DFT results

Formula	Symmetry	expt.	Method	Shear modulus [GPa]	Tensile modulus [GPa]	Poisson coefficient	Density ρ [g/cm3]	Bulk modulus [GPa]	Universal elastic anisotropy index
La₂PdPt₃P₄	P4̄m2	-	DFT-r2SCAN	61.7	162	0.32	10.1	148	0.10
Ta2NiAl3	R-3m	-	DFT-r2SCAN	133	321	0.21	9.50	183	0.01
Ca₃Mn₃N₅	P1̄	-	DFT-r2SCAN	47.9	125	0.30	4.01	102	0.77
calcium metasilicate	C2/m	CaSiO3 (perovskite, Pm-3m): bulk modulus = 236 GPa (X-ray diffraction compression); CaSiO3 (pseudowollastonite (triclinic), P-1): density = 2.899 g/cm³ (298 K)	DFT-r2SCAN	46.9	119	0.27	3.18	84.8	1.3
La₂NiRh₄As₃	P4̄m2	-	DFT-r2SCAN	50.9	137	0.34	8.93	145	0.31
Ca₂SnRuO₆	P2₁/c	-	DFT-r2SCAN	78.7	205	0.30	5.51	173	0.21
Ba₂Sr₁₃	P1̄	-	DFT-r2SCAN	5.8	14.8	0.28	2.76	11.0	6.0
RbAg(NO3)2	P21/c	-	DFT-r2SCAN	10.1	26.7	0.32	3.62	23.6	0.49
Ti2VAl	P4/mmm	-	DFT-r2SCAN	50.6	134	0.32	4.53	126	2.5
PdAgZnGa	F-43m	-	DFT-r2SCAN	29.0	81.1	0.40	9.68	132	6.5
ScMgCu₄Sn₂	P4/mmm	-	DFT-r2SCAN	37.1	99.2	0.34	7.26	101	1.8
H₂BOF₃	P2₁/c	-	r2SCAN+rVV10	12.4	29.7	0.20	2.21	16.0	2.1
K₃B₃O₄(OH)₄·2H₂O	Cmc2₁	K3B3O6(H2O)4 (phase not stated): density = 2.24 g/cm³ (single crystal, X-ray density)	DFT-r2SCAN	15.2	40.2	0.32	2.21	36.8	0.57
La₄GaSi₃	Pmm2	-	DFT-r2SCAN	42.1	104	0.23	5.55	64.1	0.39
La2Cu2Sn3	Cmcm	-	DFT-r2SCAN	45.0	112	0.24	7.42	72.6	0.18
La₃Ir₂Si₂	Cmcm	-	DFT-r2SCAN	39.3	104	0.32	9.09	95.8	0.19
La2PdZn7	P-4m2	-	DFT-r2SCAN	19.4	53.8	0.39	7.23	79.5	0.71
Mg₂IrAg	P4/mmm	-	DFT-r2SCAN	46.1	119	0.30	8.89	93.5	2.1
CrRh₅Ir₂	I4/mmm	-	DFT-r2SCAN	171	424	0.24	14.3	273	0.28
sodium hexafluorotitanate	P321	Na2TiF6 (hexagonal, P-3m1): density = 2.78 g/cm³	DFT-r2SCAN	14.0	37.2	0.32	2.80	34.5	0.43
C₇H₈S	P2₁/c	-	r2SCAN+rVV10	6.0	15.2	0.27	1.36	11.1	0.67
LaPtGe	I41md	bulk modulus = 144 GPa (tetragonal, non-centrosymmetric ordered alpha-ThSi2 type, 300 K, high-pressure synchrotron powder XRD)	DFT-r2SCAN	32.9	89.7	0.36	9.76	107	0.16
TaVIr₂	P4/mmm	-	DFT-r2SCAN	134	349	0.30	17.3	291	0.45
SrAg2RuF8	P2/m	-	DFT-r2SCAN	17.8	47.5	0.33	5.20	42.6	0.94
Ca₂NiAgN	P4/mmm	-	DFT-r2SCAN	41.6	106	0.27	4.77	73.6	0.94
BaMn(PO4)2	P-3	-	r2SCAN+U	50.1	119	0.19	4.17	63.5	0.45
MnRhIr₃	Cm	-	DFT-r2SCAN	171	426	0.25	17.5	279	0.34
CaFeCoSi₂	I4̄m2	-	DFT-r2SCAN	74.0	179	0.21	4.63	101	0.21
U2RhIn8	P4/mmm	-	DFT-r2SCAN	45.6	114	0.25	9.49	76.5	0.00
Sc₂(SeO₃)₂(SeO₄)	P2₁/c	-	DFT-r2SCAN	30.7	76.9	0.25	3.66	49.1	0.92
alpha-stannous fluoride	-	shear modulus = 12.06 GPa (monoclinic, single crystal, 293 K, Hill average of single-crystal constants, ultrasonic pulse), Poisson's ratio = 0.216 (monoclinic, single crystal, 293 K, Hill average of single-crystal constants, ultrasonic pulse), density = 4.87 g/cm³ (monoclinic, single crystal), bulk modulus = 17.19 GPa (monoclinic, single crystal, 293 K, adiabatic, Hill average of single-crystal constants, ultrasonic pulse)	DFT-r2SCAN	13.1	31.6	0.21	4.93	16.8	2.1
Pd₃InSb₈	R3̄	-	r2SCAN+rVV10	31.4	83.8	0.34	8.00	85.0	0.74